First-principles data

In3Sb (Pmm2), -3.6% biaxial strain in the (100) plane
functional: DFT-PBE
remark: doubtful
DOS near EF (about ±0.2 eV): 0.516 states/eV per atom
⟨vF⟩: 7.506 10⁵ m/s
strain energy: 18.19 meV/atom

NbO2 (Fm-3m)
functional: DFT (LDA)
DOS near EF (about ±0.2 eV): 1.101 states/eV per atom
⟨vF⟩: 2.033 10⁵ m/s
ΔE relative to the rutile structure: 158.3 meV/atom

B2 NiGa
functional: DFT-PBEsol
DOS near EF (about ±0.2 eV): 0.425 states/eV per atom
⟨vF⟩: 7.336 10⁵ m/s
ħω_p (directional average): 7.272 eV
directionally averaged resistivity–mean free path product: 7.070 10⁻¹⁶ Ω m²

RuCoAg2 (Fm-3m)
functional: DFT-PBEsol
DOS near EF (about ±0.2 eV): 1.158 states/eV per atom
⟨vF⟩: 2.734 10⁵ m/s
spin polarization near the Fermi level: -68.12 %
largest local magnetic moment (spin contribution): 1.887 μ_B

ZrTi2N2O (I4mm)
functional: DFT-PBE
DOS near EF (about ±0.2 eV): 0.524 states/eV per atom

RuCuAl2 (P4/mmm)
functional: DFT-r2SCAN
DOS near EF (about ±0.2 eV): 0.280 states/eV per atom
⟨vF⟩: 6.971 10⁵ m/s

La2MnFeSi2 (P-4m2)
functional: DFT-PBEsol
DOS near EF (about ±0.2 eV): 1.050 states/eV per atom
spin polarization near the Fermi level: -45.13 %
largest local magnetic moment (spin contribution): 1.648 μ_B

CsNSe (Amm2)
functional: DFT (LDA)
DOS near EF (about ±0.2 eV): 0.803 states/eV per atom
⟨vF⟩: 3.482 10⁵ m/s

LuZnFeO4 (R3m)
functional: DFT-r2SCAN
DOS near EF (about ±0.2 eV): 0.196 states/eV per atom
spin polarization near the Fermi level: 39.45 %
largest local magnetic moment (spin contribution): 4.052 μ_B

NiCuAl3 (P3m1)
functional: DFT-PBEsol
DOS near EF (about ±0.2 eV): 0.203 states/eV per atom

Ba2MnMoO6 (Fm-3m), at 4.5 GPa
functional: LAK
DOS near EF (about ±0.2 eV): 0.264 states/eV per atom
spin polarization near the Fermi level: 6.44 %
largest local magnetic moment (spin contribution): 4.272 μ_B
measured: Ba2MnMoO6 (Fm-3m) at ambient pressure: ordered moment 3.87 μB (for Mn, 1.5 K, neutron powder diffraction)

Mo3Mn3Pt2 (P-6m2), +1.6% uniaxial strain along [1-100]
functional: DFT-PBEsol
DOS near EF (about ±0.2 eV): 0.971 states/eV per atom
strain energy: 3.103 meV/atom
uniaxial normal stress (compression negative): 4.518 GPa